compound  space group  case  theory  remark  result  lab value
In4GaAs5  Imm2  (010) surface, 10.8 Å film  PBEsol+D3  -  electron affinity 4.23 eV  -
TaWN2  Imm2  neutral tungsten monovacancy, 32-atom cell, chemical potentials of the pure elements  MACE-MPA-0 (machine-learned potential)  -  ΔE_f -0.15 eV  -
TaW5(100)  P2/m  t_film = 5.5 Å  LDA  -  WF 4.46 eV  -
GaAl3As3Sb  Cm  (010) surface, 10.2 Å film  PET-OMAD-S (machine-learned potential)  -  E_surf 0.68 J/m2  -
WS2  P6_3/mmc  two-dimensional structure, 2L  PBE+D3(BJ)  -  E_vac − E_VBM 5.26 eV  WS2 (R3m): ionisation energy = 5.74 eV (film, 1 layer)
Pt(001)  Fm-3m  t_film = 9.8 Å  RPBE  -  WF 5.49 eV  Pt (Fm-3m): work function = 5.7 eV
SnSiO4(010)  Cmmm  t_film = 6.5 Å  PBE  -  E_vac − E_VBM 7.51 eV  -
Ga-I(010)  -  t_film = 11.5 Å  PBEsol  -  WF 4.54 eV  Ga (Cmce): work function = 4.12 eV (photoelectric)
GaSBr  Pmmn  two-dimensional structure, 1-layer-thick film  PBE+D3(BJ)  -  average nearest-neighbor distance ⟨d_NN⟩ 2.462 Å; thickness between the outermost atoms 5.613 Å; lattice constant a 3.541 Å; b 5.009 Å  -
MgFeF4  Cmmm  (100) surface, 6.7 Å film  HSEsol  -  E_vac − E_VBM 7.10 eV  -
BaFe2P2O8  P-1  -  vdW-DF-C09  -  max. atomic spin moment m_s 3.554 μ_B  BaFe2P2O8 (R-3): ordered moment = 5 μB (for Fe, powder neutron diffraction)
HfZrO4  I4_1/a  -  PBE+rVV10L  doubtful: it includes the strain energy of another functional's geometry  mixing energy relative to HfO2 and ZrO2 in the P42/nmc structure 0.824 meV/atom  -
Pd4GeSi  P-6  -  PBEsol  -  near-Fermi-level density of states (DOS, window half-width ≈ 0.4 eV) 0.219 states/eV per atom  -
IrSi  P2_13  neutral iridium monovacancy, iridium-rich, 32 atoms/cell  PET-OMAD-S+D3(BJ) (machine-learned potential)  -  ΔE_f 1.49 eV  -
Ca2Zr2SO5  Pmn21  -  SevenNet-l3i5 (machine-learned potential)  -  volume 14.9 Å³/atom  -
R8 Ge(10-10)  R-3  6.5 Å film with H-terminated surfaces  r2SCAN  doubtful: it includes the strain energy of another functional's geometry  surface formation energy with respect to the bulk and H2 molecules 0.278 J/m2  -